At the PET-OMat-S (machine-learned potential) level, Mo₄VGeSi₂ (space group I4/mcm) shows a C44 of 95.30 GPa, a Hill-averaged Poisson ratio of 0.285, a longitudinal acoustic velocity (polycrystalline average) of 6.704 km s⁻¹, a vt (polycrystal) of 3.675 km s⁻¹ and a Debye temperature derived from elastic moduli of 501.3 K.
According to HSE12s, the (311) face of α-chromium (5.5 Å thick layer) (remark: doubtful: it includes the strain energy of another functional's geometry) has a surface formation energy of 4.14 J m⁻². When Cr (bcc, Im-3m) is measured, the mean surface energy is 2.2 J/m².
According to HLE17, C_N (4-fold site) in Ca₃Li₄Si₂N₆ (space group C2/m) (substitution level 1/12) has a net magnetic moment of the simulation cell (spin only) of 1 μ_B and a highest spin magnetic moment among all atomic sites of 0.381 μ_B.
According to r²SCAN, the (010) face of In₃P₂As (space group Cc) (18.9 Å thick layer) has an ionisation energy of 5.27 eV.
According to r2SCAN+SOC, Bi_Sb in Cu₃SbS₄ (space group Pmn2₁) (substitution level 1/4) (remark: doubtful: it includes the strain energy of another functional's geometry) has a substitutional energy of 0.28 eV.
According to HSE, neutral Biᵢ in BiLaNa₂Te₄ (space group P2/m) (calculated in a cell of 32 atoms) has a theoretical highest occupied to lowest unoccupied eigenvalue gap of 0.371 eV, a net magnetic moment of the simulation cell (spin only) of 1 μ_B and a highest spin magnetic moment among all atomic sites of 0.234 μ_B.
At the r2SCAN+rVV10 level, neutral At_Ag in AgCa₂O₆At (space group R3) (pure-element reservoirs, 40-atom supercell) shows an energy of formation of -1.19 eV.
According to r²SCAN, quaternary Heusler CoFeMnSi has a net magnetic moment μ of 1.00 μB per atom. In experiments on CoFeMnSi (F-43m), the saturation moment per atom is 0.925 μB (quaternary Heusler, Y-type (LiMgPdSn)).
At the r²SCAN level, neutral Mn_B (next to 2 B, 2 Co, 4 Fe and 2 Mn) in CoFe₆MnB₄ (space group Cmm2) (calculated in a cell of 36 atoms) (remark: doubtful) shows a DOS within ~0.4 eV of EF of 0.517 states/eV per atom, a spin polarisation in the vicinity of the Fermi level of -30.87 %, a net magnetic moment of the simulation cell (spin only) of 50.72 μ_B and a highest spin magnetic moment among all atomic sites of 2.707 μ_B.
According to r²SCAN, Co₃Ti₂Si (space group P6₃/mmc) has a length of lattice vector a of 4.784 angstrom, a unit-cell parameter c of 7.296 angstrom, a mass density of 6.904 g/cc, an average nearest-neighbor distance ⟨dNN⟩ of 2.419 angstrom and a separation of the closest pair of atoms of 2.309 angstrom.
According to r2SCAN+D4, neutral Cuᵢ in Ga₃InAs₄ (space group Pmm2) (pure-element reservoirs, 32-atom supercell) (remark: doubtful: the cell, or its vacuum, may be too small for this result) has an energy of formation of 2.23 eV.
At the HSE03 level, a (0001) film of CaAu3Zn3 (about 10 Å thick (on the ordered crystal's own axes), with La for the outermost Ca) (remark: doubtful) shows a DOS within ~0.2 eV of EF of 0.278 states/eV per atom.
At the PET-OMat-S (machine-learned potential) level, As_S (next to 4 Zn) in Zn₄Mg₃S₂Se₅ (space group R3m) (substitution level 1/6) shows a substitutional energy of 1.82 eV.
At the MACE-MPA-0 (machine-learned potential) level, Ga_Al (next to 6 Al, 6 Ni and 2 Pt) in Al₃Ni₂Pt (space group Pmmm) (substitution level 1/12) shows a substitutional energy of 0.70 eV.
At the PET-OMat-S (machine-learned potential) level, neutral Scᵢ in Rh₅Sc₂P₂ (space group P4/mmm) (pure-element reservoirs, 36-atom supercell) shows an energy of formation of 3.52 eV.
At the r2SCAN+D3(BJ)-ATM level, the (0001) surface of Ba8Sr6Ir (space group R-3) (14.1 Å film) shows a theoretical Eg of 0.00 eV.